Calculated properties

PBEsol gives half-Heusler LiZnP (remark: without LO-TO splitting) a top zone-centre optical mode of 379 cm-1. Measurements on LiZnP (F-43m) find a highest zone-centre phonon of 363 cm⁻¹ (Raman scattering).

MACE-MPA-0 (machine-learned potential) predicts that monoclinic Rb2AgInBr4 (P2/m) (remark: without LO-TO splitting) has a top zone-centre optical mode of 159 cm-1.

MACE-MPA-0 (machine-learned potential) gives orthorhombic ScGaAlN3 (Imm2) (remark: without LO-TO splitting) a top zone-centre optical mode of 592 cm-1.

PBEsol gives L12 Fe3Ga (Pm-3m) (+2% biaxial strain in the (001) plane, other dimensions held) (remark: without LO-TO splitting) a top zone-centre optical mode of 281 cm-1.

HSE06 predicts that trigonal BeZn2Te3 (P3m1) (at 1.5 GPa) (remark: without LO-TO splitting) has a top zone-centre optical mode of 485 cm-1.

MACE-MPA-0 (machine-learned potential) gives tetragonal CuAuSn (I4/mmm) (+4.5% uniaxial strain along [110], other dimensions held) (remark: without LO-TO splitting) a top zone-centre optical mode of 152 cm-1.

r2SCAN predicts that rhombohedral LaAuO2 (R-3m) (+0.5% biaxial strain in the (0001) plane) (remark: without LO-TO splitting) has a top zone-centre optical mode of 637 cm-1.

LDA predicts that AsSeCl (C2/m) (remark: without LO-TO splitting) has a top zone-centre optical mode of 284 cm-1.

HSE06 gives MgHf2Au3 (P4/mmm) (at 2.5 GPa) (remark: without LO-TO splitting) a top zone-centre optical mode of 242 cm-1.

r2SCAN gives Ruddlesden-Popper Ba2ZrO4 (I4/mmm) (-1.5% biaxial strain in the (001) plane) (remark: without LO-TO splitting) a top zone-centre optical mode of 560 cm-1.

r2SCAN gives InGa3AsSb3 (Cm) (at 1.5 GPa) (remark: without LO-TO splitting) a top zone-centre optical mode of 183 cm-1.

PET-OMat-S (machine-learned potential) gives PbVAsO6 (P312) (remark: without LO-TO splitting) a top zone-centre optical mode of 693 cm-1.

PBEsol gives tetragonal Rb2SeCl4I2 (I4/m) (remark: without LO-TO splitting) a top zone-centre optical mode of 259 cm-1.

PBEsol gives monoclinic Sr3CoO6 (C2/m) (on the lattice of Ba3CoO6) (remark: without LO-TO splitting) a top zone-centre optical mode of 601 cm-1.

PET-OMat-S (machine-learned potential) gives MgPt4AgSb (P4/mmm) (remark: without LO-TO splitting) a top zone-centre optical mode of 247 cm-1.

PBEsol gives Pd3FeAg2 (P4/mmm) (remark: doubtful: it relaxed to a cell whose proportions differ from the given one's by over 8%; without LO-TO splitting) a top zone-centre optical mode of 258 cm-1.

r2SCAN gives orthorhombic SrAl2O4 (Pnma) (at 10 GPa) (remark: without LO-TO splitting) a top zone-centre optical mode of 807 cm-1.

PBEsol gives tetragonal MgScHf (I4mm) (remark: without LO-TO splitting) a top zone-centre optical mode of 243 cm-1.

PET-MAD-S 1.6 (machine-learned potential) predicts that orthorhombic Hf2AlSi2 (Immm) (+0.8% biaxial strain in the (010) plane) (remark: without LO-TO splitting) has a top zone-centre optical mode of 452 cm-1.

HSE06+D3(BJ) predicts that TiMo3S6Te2 (P3m1) (remark: without LO-TO splitting) has a top zone-centre optical mode of 480 cm-1.

PBEsol predicts that cubic Co2AlSi (Fm-3m) (+1.6% biaxial strain in the (110) plane) (remark: without LO-TO splitting) has a top zone-centre optical mode of 373 cm-1.

HSE06 predicts that cubic Zn4OTe3 (P-43m) (+1.5% biaxial strain in the (001) plane) (remark: without LO-TO splitting) has a top zone-centre optical mode of 327 cm-1.

PBEsol gives monoclinic Ba4PN (P2/m) (remark: without LO-TO splitting) a top zone-centre optical mode of 270 cm-1.

PET-OMAD-S (machine-learned potential) predicts that cubic BaSrGe (F-43m) (on the lattice of BaSrSi) (remark: without LO-TO splitting) has a top zone-centre optical mode of 117 cm-1.